Computed values

Formula; Symmetry; System; Theory; Remark; Result; experiment
SrCaAlTaO6; No. 216; at the lattice parameters of SrCaFeTaO6; DFT (PBEsol); -; "average nearest-neighbour interatomic distance 2.113 Å; average distance from the Al site to its 6 nearest neighbors 1.938 Å"; -
MnPO4; No. 63; (001) biaxial strain, ε = +1%; DFT (PBE); -; net spin moment 0.67 μ_B/atom; -
TaWS3Se; No. 156; -; PBE+D3(BJ); -; volume 18.7 Å³/atom; -
LaBiAl2O6; No. 132; (001) biaxial strain, ε = -1%; HSE06@PBE; -; calculated lowest direct bandgap 4.355 eV; -
zinc-blende ZnS; No. 216; -1% uniaxial strain parallel to [110]; r²SCAN+D3(BJ); -; volume 19.0 Å³/atom; unstrained ZnS (F-43m): volume 20.51 Å³/atom (diffraction)
AlIn3Sb4; No. 215; -; WC; -; lowest zone-centre optic mode frequency (negative when imaginary) 37.18 cm-1; -
Cd2PbP2; P-4m2; on the lattice of Mg2PbP2; DFT (PBE); -; calculated bandgap 0.00 eV; -
CdI2-type PtSe2; -; at a pressure of 2 GPa; DFT (PBE); -; DOS near EF (about ±0.2 eV) 0.241 states/eV per atom; -
GeSi5C5Sn; No. 156; -; DFT-LDA; -; calculated bandgap 0.00 eV; -
WSn2S6; No. 164; -; rev-vdW-DF2; -; DOS near EF (about ±0.2 eV) 0.182 states/eV per atom; -
AuIn2; No. 225; -; DFT-LDA; -; volume 22.5 Å³/atom; volume 22.91 Å³/atom (diffraction)
Co2Cu3; No. 166; -; SevenNet-l3i5 (machine-learned potential); -; K0 184 GPa; -
InAlSb2; No. 8; -; DFT (PBE); -; "mass density 6.197 g/cm³; average nearest-neighbour interatomic distance 2.856 Å; unit cell dimension a 6.423 Å; length of lattice vector b 5.737 Å; c-axis length 6.387 Å; conventional unit cell angle β 118.7 deg"; -
PtMn; P4/mmm; -; DFT-LDA; doubtful: the run may have ended in a false, metastable or unconverged electronic or spin state; volume 13.3 Å³/atom; volume 13.79 Å³/atom (diffraction)
CdSn3O4; -; 2D slab; DFT (PBEsol); doubtful; ionisation energy 5.19 eV; -
HfMo3N4; No. 10; -; DFT (PBE); -; DOS near EF (about ±0.2 eV) 0.453 states/eV per atom; -
PbZnSeTe; No. 160; -; DFT (PBE); -; "mass density 5.699 g/cm³; average nearest-neighbour interatomic distance 2.676 Å; unit cell dimension a 4.424 Å; c-axis length 24.72 Å; average distance from the Pb site to its 4 nearest neighbors 3.048 Å"; -
MnVN2Br2; P-6m2; -; r2SCAN meta-GGA; -; "DOS near EF (about ±0.2 eV) 0.354 states/eV per atom; spin polarization near the Fermi level 72.21 %; maximum spin magnetic moment on a single atom 4.379 μB"; -
TaNbN; Cm; -; r2SCAN meta-GGA; -; DOS near EF (about ±0.2 eV) 0.345 states/eV per atom; -
NaCO2; No. 14; -; DFT (PBEsol); without LO-TO splitting; highest optical phonon frequency at Γ 1642 cm-1; highest zone-centre phonon 1643 cm⁻¹ (Raman microprobe)
SiGe7; No. 215; (111) biaxial strain, ε = +0.8%; GFN1-xTB (tight binding); -; lowest zone-centre optic mode frequency (negative when imaginary) 61.54 cm-1; -
NbW2Mo; No. 44; -; DFT-LDA; -; DOS near EF (about ±0.2 eV) 0.432 states/eV per atom; -
Hf2Zr3Ga; No. 187; -; DFT (PBEsol); -; "unit cell dimension a 3.155 Å; c-axis length 14.77 Å; mass density 9.136 g/cm³; average nearest-neighbour interatomic distance 3.032 Å"; -
Ba2ZrNbO6; Fm-3m; -; LAK; -; DOS near EF (about ±0.2 eV) 0.216 states/eV per atom; -